Computed values

- Na3Y3Se5S (No. 8), 4 GPa: GGA-PBEsol lowest optical phonon at the zone centre (negative if imaginary) 81.09 cm⁻¹, mean electronic relative permittivity 6.431, long-wavelength refractive index (mean over directions) 2.536
- AgCu5Sb2 (No. 38): SevenNet-l3i5 (machine-learned potential) lowest optical phonon at the zone centre (negative if imaginary) 44.63 cm⁻¹
- HgTiCO (P3m1): GGA-PBEsol lowest optical phonon at the zone centre (negative if imaginary) -43.84 cm⁻¹
- GeBiSbSe4 (I-4m2): MACE-MPA-0 (machine-learned potential) lowest optical phonon at the zone centre (negative if imaginary) -112.3 cm⁻¹
- Pb2SeTe (P4/mmm), -0.75% uniaxial strain along [110]: GFN1-xTB (tight binding) lowest optical phonon at the zone centre (negative if imaginary) -76.01 cm⁻¹
- ordered SnSe0.5Te0.5 (No. 166), 6 GPa: GGA-PBE lowest optical phonon at the zone centre (negative if imaginary) 62.61 cm⁻¹
- CsBa2PI2 (No. 187): SevenNet-l3i5 (machine-learned potential) lowest optical phonon at the zone centre (negative if imaginary) 21.67 cm⁻¹
- Ni2GeSi (P21): MACE-MPA-0 (machine-learned potential) lowest optical phonon at the zone centre (negative if imaginary) 112.9 cm⁻¹
- La2O3 (No. 191), biaxially strained by +2% in the (0001) plane, cell otherwise fixed: GGA-PBEsol lowest optical phonon at the zone centre (negative if imaginary) 58.90 cm⁻¹, mean electronic relative permittivity 3.691, long-wavelength refractive index (mean over directions) 1.921 [measured: unstrained La2O3 (P-3m1): electronic permittivity = 4 (from refractive index squared), refractive index = 2.03 (at 589 nm, only one index listed)]
- In3NPAs (No. 156): PET-OMat-S (machine-learned potential) lowest optical phonon at the zone centre (negative if imaginary) 36.87 cm⁻¹
- O3-type NaCrO2, uniaxial strain ∥ [1-100]: -3%, transverse dimensions constant: GGA-PBEsol (remark: not the ground state) lowest optical phonon at the zone centre (negative if imaginary) 190.9 cm⁻¹
- CdCl2-type NiI2: rev-vdW-DF2 (remark: not the ground state) lowest optical phonon at the zone centre (negative if imaginary) 72.32 cm⁻¹
- InGaN2 (P-4m2): GGA-PBEsol lowest optical phonon at the zone centre (negative if imaginary) 137.8 cm⁻¹
- Ni2PI (No. 187): vdW-DF-cx lowest optical phonon at the zone centre (negative if imaginary) 35.54 cm⁻¹
- ordered Zn0.5Cd0.5O (No. 123), biaxially strained by +3.6% in the (100) plane, cell otherwise fixed: MACE-MPA-0 (machine-learned potential) lowest optical phonon at the zone centre (negative if imaginary) -168.4 cm⁻¹
- LiAlO2 (No. 194): rigid-ion Morse (force field) lowest optical phonon at the zone centre (negative if imaginary) -177.0 cm⁻¹
- WPCl, 2D sheet, +4% equibiaxial in-plane strain: GGA-PBEsol lowest optical phonon at the zone centre (negative if imaginary) 204.6 cm⁻¹
- ordered Sn0.125Si0.875 (No. 215), uniaxially strained by +1.5% along [110]: PET-OMat-S (machine-learned potential) lowest optical phonon at the zone centre (negative if imaginary) 98.72 cm⁻¹
- ordered Ge0.5Si0.5O2 (No. 216), 1.5 GPa: GGA-PBEsol lowest optical phonon at the zone centre (negative if imaginary) -140.3 cm⁻¹, mean electronic relative permittivity 2.165
- ZnSnN2 (No. 160): AM05 lowest optical phonon at the zone centre (negative if imaginary) 85.22 cm⁻¹
- ordered AlP0.5As0.5 (No. 160), uniaxially strained by -0.5% along [1-100]: GGA-PBEsol lowest optical phonon at the zone centre (negative if imaginary) 84.79 cm⁻¹, mean electronic relative permittivity 8.891, long-wavelength refractive index (mean over directions) 2.982
- LuTaO4 (P-4m2): LDA lowest optical phonon at the zone centre (negative if imaginary) -130.6 cm⁻¹, mean electronic relative permittivity 5.884, long-wavelength refractive index (mean over directions) 2.426, birefringence (extraordinary less ordinary index) -0.269 [measured: LuTaO4 (M'-type fergusonite, P2/a, P2/c): electronic permittivity = 4.18 (ceramic, 300 K, infrared reflectivity fit)]
- NaBiS2 (No. 166): MACE-MPA-0 (machine-learned potential) lowest optical phonon at the zone centre (negative if imaginary) 89.33 cm⁻¹
- 2H-WTe2 (P63/mmc): rVV10 lowest optical phonon at the zone centre (negative if imaginary) 20.94 cm⁻¹